Compound & Space group & Case & experiment & Theory & Result \\
\hline
α-quartz GeO2 & P3121 & - & C44 = 38.6 GPa (single crystal, Brillouin scattering), longitudinal speed of sound = 4.1 km/s (α-quartz, polycrystal), transverse speed of sound = 2.55 km/s (α-quartz, polycrystal); GeO2 (amorphous): Poisson's ratio = 0.214 (glass); GeO2 (tetragonal, P42/mnm): Debye temperature = 870 K & rigid-ion Morse (force field) & C44 19.76 GPa; Poisson's ratio from the Hill-averaged bulk and shear moduli -0.145; longitudinal sound speed in the polycrystalline material 3.306 km/s; transverse wave speed cT in a polycrystalline solid 2.481 km/s; Debye temperature from elastic constants 310.9 K \\
LiGe & I41/amd & (001) face, film thickness 22.9 Å & - & GGA-PBEsol & ⟨dNN⟩ 2.681 Å; extent of the slab's atomic coordinates along the surface normal 21.39 Å; separation of the closest pair of atoms 2.621 Å \\